With DFT-PBEsol, we obtain for platinum monoboride [P4/nmm, #129] a density of states N(E) averaged over approximately EF ± 0.2 eV of 0.400 states/eV per atom, a ħω_p (directional average) of 6.569 eV, a Drude ħω_p (ab-plane component) of 7.285 eV, a Drude plasma energy ħω_p along the c axis of 4.827 eV, a directionally averaged resistivity–mean free path product of 8.541 10⁻¹⁶ Ω m² and a ρ0λ within the basal plane of 7.245 10⁻¹⁶ Ω m². With DFT-HSE06, we obtain for Re4S4Te3Se [R3m] a computed band gap Eg of 0.46 eV. With DFT-HSE06, we obtain for BaAl2SiSe6 [P1, #1] (+2.4% (010) biaxial strain, out-of-plane dimension fixed) an avg. NN distance rNN of 2.438 Å, a min. Ba–1NN distance of 3.472 Å and a largest Ba–ligand distance in the first coordination shell of 4.148 Å. Calculations on BaMgAlSn2 [I-4m2, #119] (sheared by +2.25% between the [001] and [100] axes) with DFT-HSE06 yield a computed band gap Eg of 0.00 eV. Calculations on TiCoNiAl [F-43m] with r2SCAN+rVV10 yield a density of states N(E) averaged over approximately EF ± 0.2 eV of 0.257 states/eV per atom, a mean carrier speed at the Fermi energy of 3.931 10⁵ m/s, a spin polarization P close to the Fermi level of 72.21 % and a maximum local spin moment of 1.391 μB. Calculations on K2MgSiTe4 [I-4, #82] with rMGGAC yield an average electron effective mass of 0.76 m0. With r2SCAN+D3(BJ), we obtain for Al2GaP3Ge3S3 [P31m, #157] an average electron effective mass of 0.48 m0. Experiment gives NbTe2 (C2/m) a band gap of 0 eV (a metal, no gap). Calculations on monoclinic NbTe2 [C2/m] with HSE06+D3(BJ) yield a computed band gap Eg of 0.00 eV. With DFT-r2SCAN, we obtain for Co2Zn2Ge [P-3m1, #164] a lattice parameter a of 3.936 Å, a c lattice constant of 4.944 Å, a volumetric mass density of 8.042 g/cm3 and an avg. NN distance rNN of 2.397 Å. Calculations on ordered Hf0.5Ti0.5B2 [Immm, #71] with r2SCAN+D3(BJ)-ATM+SOC yield a formation enthalpy of -1.09 eV/atom. Calculations on Nb3SeO8 [C2/m, #12] with DFT (LDA) (remark: doubtful: it includes the strain energy of another functional's geometry) yield a formation enthalpy of -2.14 eV/atom. Calculations on In2Al2PAs3 [R3m, #160] (sheared by +1.12% between the [1-100] and [11-20] axes) with DFT-HSE06 yield a lowest ω_opt(Γ) (< 0 if imaginary) of 46.21 1/cm. With PET-MAD-S 1.6 (machine-learned potential), we obtain for Ti2ZnSn [P4/mmm, #123] a cell volume per atom of 17.1 Å^3/atom. With DFT-r2SCAN, we obtain for Ca2LaNbO6 [R3, #146] (at 16 GPa) a relative volume change of -10.71 %. With DFT-HSE06, we obtain for magnesium boronitride [P4/mmm, #123] (under biaxial strain of -1% in the (001) plane) a computed min. direct gap of 1.599 eV. Calculations on ordered AlSe0.5S0.5 [R3m, #160] with r2SCAN+rVV10 yield a harmonic average of the effective mass of holes over crystal directions of 0.587 m0. Calculations on La2AuSi3 [P-6m2] with PET-OMat-S (machine-learned potential) yield a Hill shear modulus of 39.70 GPa, a Young's modulus (Voigt–Reuss–Hill average) of 102.7 GPa, a c11 of 135.1 GPa, a c12 of 72.20 GPa, a c13 of 55.64 GPa and a c33 of 113.8 GPa. With OFR2, we obtain for ScAgZnAl [F-43m, #216] (+3% (001) biaxial strain, out-of-plane dimension fixed) (remark: doubtful: the average over energy may be far from the value at the Fermi level itself, and can even change the other way) a density of states N(E) averaged over approximately EF ± 0.2 eV of 0.314 states/eV per atom. Calculations on Zn2HfTiO6 [R3, #146] with WC (remark: doubtful: it includes the strain energy of another functional's geometry) yield a formation enthalpy of -2.55 eV/atom. With vdW-DF2, we obtain for In2GaSe3 [C2/m] (remark: doubtful: the gap is so narrow that the bands may be inverted) an average electron effective mass of 0.10 m0. With mBEEF, we obtain for MgCd2HgS2Se2 [Pm] a mixing enthalpy with respect to Pmm2 Cd3HgS2Se2 and Pmm2 Mg3HgS2Se2 of 2.041 meV per atom. Calculations on ZrPtPdAu [Pmmm, #47] with vdW-DF-cx yield a density of states N(E) averaged over approximately EF ± 0.2 eV of 1.218 states/eV per atom and a mean carrier speed at the Fermi energy of 2.094 10⁵ m/s. With BEEF-vdW, we obtain for PN2Br5 [P1] a formation enthalpy of -0.37 eV/atom. With GFN1-xTB (tight binding), we obtain for NbWSSe3 [P3m1, #156] a lowest ω_opt(Γ) (< 0 if imaginary) of 13.68 1/cm.